Simulation summary

crystal	symmetry	system	functional	remark	result	experimental value
BaAlGaSe4	Ama2	-	MS2	doubtful: it includes the strain energy of another functional's geometry	ΔH$_{f}$ -1.30 eV per atom	-
SiO$_{2}$	P6$_{3}$22	+2.4% [0001] uniaxial strain, lateral dimensions fixed	non-SCC DFTB (tight binding)	-	strain-induced change in total energy 6.468 meV per atom; uniaxial tensile stress (negative in compression) 5.848 GPa	-
InAl3N4	Amm2	-1.5% biaxial strain in the (001) plane	PBEsol	-	strain-induced change in total energy 4.022 meV per atom; mean in-plane normal stress in the tension-positive convention -3.667 GPa	-
Ca$_{2}$SiGeO$_{6}$	Fm-3m	-	PBEsol	-	incompressibility 211 GPa	-
SnZnZrAl	Pmmm	-	HSEsol	-	computed E$_{g}$ 0.00 eV	-
NaBO2	Cmc21	+3% uniaxial strain along [010]	HSE06	-	computed E$_{g}$ 6.01 eV	-
ZrO$_{2}$	P4$_{2}$/nmc	ε_[100] = +1%, uniaxial	r2SCAN	-	c lattice constant 5.221 Å; volumetric mass density 6.012 g/cm^3; mean nearest-neighbor separation 2.077 Å; smallest first-neighbour distance of zirconium 2.072 Å; distance from Zr to its farthest first-shell neighbor 2.087 Å; avg. transverse strain ε$_{T}$ -0.330 %	unstrained ZrO2 (P42/nmc): a = 3.592, c = 5.179 Å (diffraction); unstrained ZrO2 (tetragonal, P42/nmc): density 6.1 g/cm³ (theoretical density)
Al$_{4}$YSr	F-43m	biaxial ε$_{∥}$ = -0.5%, (110) plane	PET-OMAD-S (machine-learned potential)	without LO-TO splitting	ω$_{max}$(Γ) 344 1/cm	-
SrAuZnGa2	I-4m2	-	r2SCAN	-	electronic DOS in a window of about ±0.2 eV centered on the Fermi energy 0.407 states/eV per atom; isotropically averaged Drude plasma energy 5.951 eV; ab-plane unscreened plasma frequency 5.819 eV; Drude plasma energy ħω_p along the c axis 6.207 eV; direction-averaged ρλ 12.15 10⁻¹⁶ Ω m²; bulk resistivity × MFP, basal plane 11.78 10⁻¹⁶ Ω m²	-
ScAsO3	R3m	-	LDA	-	ΔH$_{f}$ -2.63 eV per atom	-
tetragonal scheelite VBiO$_{4}$	I4$_{1}$/a	ε_[001] = +1%, uniaxial	rMS-RPBEl	-	computed minimum vertical band gap 2.408 eV	-
GaPtHfLi	F-43m	-	r2SCAN	-	direction-averaged lattice contribution to the thermal conductivity at room temperature 12.39 W/(m·K); average lattice thermal conductivity of the isotopically pure crystal at room temperature 12.70 W/(m·K)	-
Ti4C3	C2/m	on the lattice of V4C3	PBEsol	-	λ$_{ep}$ 0.203; mean free path l$_{e}$ of conduction electrons at room temperature 14.22 nm	-
tetragonal Be2CuGaSe4	I-42m, #121	-	MACE-MPA-0+D3(BJ) (machine-learned potential)	without LO-TO splitting	ω$_{max}$(Γ) 492 1/cm	-
SnHgSr	P6$_{3}$mc	-	TASK	-	computed E$_{g}$ 0.00 eV	-
PbSn$_{3}$Rh$_{2}$	Fmm2	-	PBEsol	-	electronic DOS in a window of about ±0.2 eV centered on the Fermi energy 0.414 states/eV per atom	-
ZnSiO$_{3}$	Pm-3m	-	MACE-MPA-0 (machine-learned potential)	-	modulus of rigidity (Hill average) 116.5 GPa; modulus of elasticity (Hill average) 296.6 GPa; C11 301.1 GPa; C12 176.7 GPa; C44 177.1 GPa; ν$_{H}$ 0.273	-
RbCsH$_{2}$S$_{2}$	Pm	biaxial ε$_{∥}$ = +0.75%, (100) plane	PET-OMat-S (machine-learned potential)	without LO-TO splitting	ω$_{max}$(Γ) 2600 1/cm	-
TiO$_{2}$	R3m	-	r2SCAN+D3(BJ)	without LO-TO splitting	ω$_{max}$(Γ) 761 1/cm	TiO2 (rutile, P42/mnm): highest zone-centre phonon 826 cm⁻¹ (Raman)
TiTa$_{2}$Si$_{2}$C$_{5}$	P3m1	biaxial ε$_{∥}$ = -4.5%, (11-20) plane	PBEsol	-	atomic volume 11.7 Å^3/atom	-
SnHf$_{2}$SiO$_{8}$	Cmm2	-	PBEsol	-	incompressibility 225 GPa	-
MoTiGe$_{2}$	Imm2	-	PBEsol+DMFT	-	maximum long-time d-shell magnetic moment in the paramagnetic phase 0.141 Bohr magnetons; max. d-shell μ$_{inst}$ 1.762 Bohr magnetons; m*/m$_{band}$ 1.133	-
Sn$_{7}$C	Pmm2	ε_[001] = +1.5%, uniaxial	HSE06	-	computed E$_{g}$ 0.00 eV	-
InHCl	I4/mmm	6 GPa	evGW@r2SCAN	-	computed E$_{g}$ 3.63 eV	-
In$_{4}$B$_{3}$Sb$_{3}$As$_{4}$	R3m	-	vdW-DF-C09	-	computed E$_{g}$ 0.00 eV	-
HfTa$_{2}$C$_{2}$Si	I4mm	-	HSE06	-	atomic volume 14.4 Å^3/atom	-
MgSiO$_{3}$ post-perovskite	-	ε_[010] = +1%, uniaxial	DD-r2SCANH	-	computed E$_{g}$ 8.89 eV	unstrained MgSiO3 (enstatite, Pbca): band gap 8.8 eV (300 K, normal-incidence specular reflectance)
GaIn$_{3}$Sc$_{3}$N$_{7}$	R3m	-	PBEsol	-	ΔH$_{f}$ -0.79 eV per atom	-
GaAl3N4	R3m	+1% biaxial strain in the (0001) plane	CHGNet 0.3.0+D3(BJ) (machine-learned potential)	-	atomic volume 10.8 Å^3/atom	-
Cd$_{2}$ZnGe$_{3}$As$_{6}$	C2	-	r2SCAN	-	volumetric mass density 5.427 g/cm^3; mean nearest-neighbor separation 2.479 Å; lattice parameter a 13.22 Å; lattice parameter b 5.724 Å; c lattice constant 8.268 Å; β angle of the conventional unit cell 110.5 deg	-
Y2RuNiZn	Imm2	+1% biaxial strain in the (001) plane	rev-vdW-DF2	-	electronic DOS in a window of about ±0.2 eV centered on the Fermi energy 0.694 states/eV per atom	-
TlRhTiMg	F-43m	-	PBEsol	-	atomic volume 16.7 Å^3/atom	-